Calculated properties

crystal & space group & case & experiment & functional & remark & result \\
\hline
Ba1 C1 Hg2 Te1 & P3m1, #156 & - & - & DFT-PBE & - & V/N 28 Å³ per atom \\
Bi1 O14 Sb3 Si4 & R$\bar{3}$m, #166 & - & - & MACE-MPA-0+D3(BJ) (machine-learned potential) & - & second-order elastic constant C$_{44}$ 82.41 GPa; ν (Hill average) 0.338; isotropic aggregate V$_P$ 7.342 km/s; S-wave velocity of the polycrystalline material 3.633 km/s; Debye temperature derived from elastic moduli 550.4 K \\
Cd2 S2 Se1 Zn1 & P3m1, #156 & - & - & DFT-PBE & - & computed direct gap E$_g$,dir 0.657 eV \\
Fe2 Ni4 Pd1 Pt1 & Pmmm, #47 & under biaxial strain of -1% in the (001) plane & - & EAM (force field) & - & V/N 12 Å³ per atom \\
C1 Mg2 & Fm$\bar{3}$m, #225 & - & - & DFT (LDA) & - & average electron effective mass 0.26 mₑ \\
Ba1 Hf1 O6 Sr1 Ti1 & P4/mmm, #123 & using the SrBaHfZrO$_6$ cell parameters & - & DFT-r2SCAN & - & computed direct gap E$_g$,dir 2.329 eV \\
spinel Sn$_3$N$_4$ & Fd$\bar{3}$m, #227 & - & bulk modulus 149 GPa (γ, spinel, equation of state) & DFT-PBE & - & bulk modulus 159 GPa \\
ordered Ta$_{0.5}$Nb$_{0.5}$C & P3m1, #156 & using the TaNbN$_2$ cell parameters & - & DFT-PBE & - & avg. NN distance r$_{NN}$ 2.051 Å; average nearest-neighbor distance at the 4-coordinate C site 2.063 Å \\
α-NiS & P63/mmc & - & - & DFT (LDA) & - & electronic density of states near the Fermi level (within about 0.2 eV) 0.599 states/eV per atom; average v$_F$ 3.650 10⁵ m/s \\
La4 O2 S2 Se3 & Amm2, #38 & - & - & AM05 & - & V/N 25 Å³ per atom \\
BiTe & Fm-3m & - & BiTe (P-3m1): formation enthalpy -34 kJ/mol (298 K, EMF of concentration cells) & DFT (LDA) & doubtful: it includes the strain energy of another functional's geometry & formation energy per atom -0.1 eV per atom \\
Al2 B1 In1 N4 & Cm, #8 & - & - & vdW-DF2 & - & formation energy per atom -0.9 eV per atom \\
hcp Ta & P63/mmc & - & - & DFT-PBEsol & - & electronic density of states near the Fermi level (within about 0.2 eV) 1.257 states/eV per atom; energy relative to bcc 289.4 meV/atom \\
ordered RbI$_{0.5}$Br$_{0.5}$ & P4/mmm, #123 & - & - & DFT (LDA) & - & computed band gap E$_g$ 2.9 eV \\
Ga1 Ni3 Sb1 Zn3 & Amm2, #38 & under biaxial strain of -2.4% in the (001) plane & - & DFT-PBEsol & - & a 4.124 Å; unit-cell parameter b 5.287 Å; lattice parameter c 9.817 Å; ρ 8.747 g/cc; avg. NN distance r$_{NN}$ 2.487 Å; d$_{min}$(Ga–first shell) 2.458 Å \\
rock-salt MgS & - & - & volume 17.61 Å³/atom (diffraction) & DFT-PBE & - & V/N 18 Å³ per atom \\